zinc tin trioxide (ZnSnO3) [R3m, no. 160] ((0001) plane strained biaxially by +2.4%, remaining dimensions unchanged) was studied in PET-MAD-S 1.6+D3(BJ) (machine-learned potential), where its lowest optical phonon at the zone centre (negative if imaginary) equals 126.5 cm⁻¹.

Within SCAN, Ni [Fm-3m] is found to have a density of states within about 0.2 eV of the Fermi level of 1.131 states/eV per atom, a mean Fermi velocity of 3.790 10⁵ m/s, a spin polarisation near the Fermi level of -75.54 % and a largest spin moment on one atom of 0.847 μB. In the lab, it shows an ordered moment of 0.6 μB (for Ni, reduced to saturation at 0 K).

An atomically thin sheet of GeSb2Se4 (under an in-plane biaxial strain of +4.8%) was studied in HSE06 (remark: doubtful: the step to a band edge, which was taken from another method's bands, may not hold here), where its calculated band gap equals 0.00 eV.

Within AM05, Ga3PAs2 [Cm, no. 8] (Imm2 ordering) (remark: doubtful: it includes the strain energy of another functional's geometry) is found to have an energy relative to the Cm order of -2.103 meV/atom.

ordered TiSi0.625Ge0.375 [Cm, no. 8] (at 2 gigapascals) was studied in revTPSS, where its volume equals 14.8 Å³ per atom.

Within PBEsol, Ga3Al2As4Sb [R3m, no. 160] (+1.6% equibiaxial strain in (0001)) is found to have a lattice constant a of 4.140 Å, a lattice constant c of 49.57 Å, a density of 4.636 g/cm³, a mean distance to the nearest neighbour of 2.477 Å, a shortest distance from Al to its first shell of neighbours of 2.469 Å and a longest distance from Al to its first shell of neighbours of 2.663 Å.

Within PET-OMat-S (machine-learned potential), Al2PAs [Cm] is found to have a volume of 22.2 Å³ per atom.

ScB7N8 [Cm, no. 8] was studied in r2SCAN+rVV10 (remark: doubtful), where its mean electron mass equals 3.34 electron masses.